formula & space group & system & experimental value & functional & remark & static dielectric constant ε$_0$ \\
\hline
Zn4SSeTe2 & P-42m & - & - & PBEsol & doubtful & 11.1 \\
orthorhombic CdPb$_2$SSe$_2$ & Cmc2$_1$ & - & - & PBEsol & doubtful & 50.1 \\
orthorhombic Cs$_2$Rb$_2$NaAg$_3$S$_4$ & Fmm2 & - & - & PBEsol & doubtful & 12.4 \\
tetragonal Mg$_3$GeSe$_4$ & I$\bar{4}$2m & on the lattice of Mg3SnSe4 & - & r2SCAN & - & 10.0 \\
rhombohedral MgSc$_2$HfO$_6$ & R3 & - & - & r2SCAN & - & 16.6 \\
tetragonal magnesium oxide & P4$_2$/mnm & - & MgO (phase not stated): static permittivity = 9.6 (80 K, at 10-1000 GHz) & PBEsol & - & 5.7 \\
scheelite-type yttrium orthovanadate & I4$_1$/a & - & YVO4 (I41/amd): static permittivity = 9.9 (polycrystal, microwave dielectric measurement) & PBEsol & - & 16.5 \\
tetragonal Cs$_2$K$_2$OCl$_2$ & I4/mmm & - & - & PBEsol & - & 9.9 \\
trigonal TiSn$_2$O$_6$ & P$\bar{3}$1m & - & - & PBEsol & - & 35.5 \\
tetragonal tin carbide & P4$_2$/mnm & +0.5% uniaxial strain along [001] & - & PBEsol & doubtful & 13.2 \\
monoclinic In$_3$GaAlP$_5$ & Cm & at 2 GPa & - & r2SCAN & - & 11.5 \\
InAl3PAs3 & Pmm2 & at 8 GPa & - & r2SCAN+D3(BJ)-ATM & - & 10.3 \\
pyrite-type GeN$_2$ & - & at 15 GPa & - & PBEsol & - & 14.1 \\
cubic LiCaCoH$_6$ & F$\bar{4}$3m & +1% biaxial strain in the (110) plane & - & r2SCAN & - & 12.5 \\
rhombohedral sodium bismuth sulfide & R$\bar{3}$m & - & - & PBEsol & - & 39.0 \\
rhombohedral KInCl$_3$ & R3 & - & - & r2SCAN & - & 9.6 \\
B-tantala & C2/c & at 3 GPa & Ta2O5 (phase not stated) at ambient pressure: static permittivity = 25 (298 K, approximate) & r2SCAN & - & 31.3 \\
rhombohedral MgSc$_2$SnO$_6$ & R3 & - & - & PBEsol & - & 15.0 \\
6H-zinc sulphide & P6$_3$mc & at 3 GPa & ZnS (F-43m) at ambient pressure: static permittivity = 8.9 (300 K, oscillator fit to infrared reflectivity) & PBEsol & - & 8.6 \\
CsTaOBr2Cl2 & C2 & - & - & r2SCAN & - & 7.1 \\
monoclinic Ag$_2$Al$_2$SSe$_3$ & C2 & - & - & r2SCAN & - & 8.3 \\
GaAsO4 & I41/amd & - & - & PBEsol & - & 54.7 \\
trigonal Ca$_2$H$_2$O$_2$ClBr & P3m1 & on the lattice of Pb2H2O2ClBr & - & PBEsol & - & 10.8 \\
anticotunnite lithium oxide & - & -0.5% uniaxial strain along [010] & Li2O (Fm-3m): static permittivity = 8.06 (by infrared reflectivity, on a single crystal) & r2SCAN+D4 & - & 12.8 \\
calcium metagermanate perovskite & Pnma & -2.25% biaxial strain in the (100) plane & CaGeO3 (perovskite, Pnma): static permittivity = 25 (approximate, decompressed high-pressure phase, infrared reflectivity) & r2SCAN+D3(BJ) & - & 15.1 \\
tetragonal strontium thioaluminate & I422 & - & - & PBEsol & - & 9.4 \\
Na4Br3Cl & Amm2 & - & - & PBEsol & - & 3.8 \\
trigonal CsCdBiCl$_6$ & P312 & - & - & PBEsol & - & 8.4 \\
monoclinic BiGaO$_3$ & Cm & - & - & r2SCAN+D3(BJ)-ATM & - & 39.5 \\
K3RbBeAs2 & R3m & - & - & PBEsol & doubtful & 8.6 \\
Mg2Cd3Se5 & I-4m2 & -0.5% biaxial strain in the (001) plane & - & r2SCAN & - & 8.4 \\
tetragonal Na$_2$CsNbO$_4$ & I$\bar{4}$2m & on the lattice of Na2TlNbO4 & - & r2SCAN+D3(BJ) & - & 6.0 \\